Calculated properties

crystal & symmetry & case & experimental value & method & result \\
\hline
Hf$_{3}$InN$_{5}$ & No. 12 & - & - & r²SCAN & density 10.15 g/cm³; energy relative to the most stable decomposition products 167 meV atom⁻¹; atomization energy per atom 6.36 eV atom⁻¹ \\
InPtCo & No. 63 & - & - & r²SCAN & formation energy from the elements -0.2 eV atom⁻¹ \\
OsZrB$_{4}$ & No. 55 & - & - & r²SCAN & net magnetic moment μ 0.0 μB per atom \\
MoCuTe$_{2}$S$_{6}$ & No. 3 & - & - & r2SCAN+rVV10 & net magnetic moment μ 0.0 μB per atom \\
HfNb4N3 & I4/mmm & - & - & PBEsol & mean atomic volume 13 Å³ per atom \\
La3CuO5 & P3m1 & - & - & r²SCAN & mean atomic volume 17 Å³ per atom \\
ordered Sn$_{0.5}$Ge$_{0.5}$O$_{2}$ & No. 60 & - & - & r2SCAN+rVV10 & formation energy from the elements -1.9 eV atom⁻¹ \\
Ga2HfO3 & I4/mmm & - & - & r²SCAN & formation energy from the elements -2.2 eV atom⁻¹ \\
breithauptite (NiSb) & No. 194 & (20$\bar{2}$1) facet, no spin & - & r²SCAN & E$_{vac}$ − E$_{F}$ 4.7 eV \\
(H3O)Fe2O(AsF5)(AsF6)3F2 & C2/m & - & - & r2SCAN+U+rVV10 & formation energy from the elements -2.2 eV atom⁻¹ \\
B4C & Cmc21 & - & B4C (R-3m): Young's modulus = 440 GPa (ceramic, sintered); B4C (phase not stated): shear modulus = 190 GPa (ceramic, 298 K, dense single-phase) & r²SCAN & G 205 GPa; Young's modulus E 481 GPa \\
BeB$_{9}$O$_{16}$H$_{3}$ & No. 1 & - & - & the RPA on the volume (on r2SCAN's orbitals) & RPA atomic volume 7.07 Å³ per atom \\
FePO$_{4}$ & No. 141 & (101) facet & - & r2SCAN+U & surface energy 0.6 J/m² \\
AgCsS & No. 129 & - & - & r²SCAN & computed direct band gap 1.44 eV \\
MnO2 & P-31m & - & MnO2 (P42/mnm): volume = 9.26 Å³/atom (diffraction) & r²SCAN & mean atomic volume 9 Å³ per atom \\
Fe$_{9}$F$_{29}$ & No. 176 & - & - & r2SCAN+U & G 27 GPa; Young's modulus E 57 GPa \\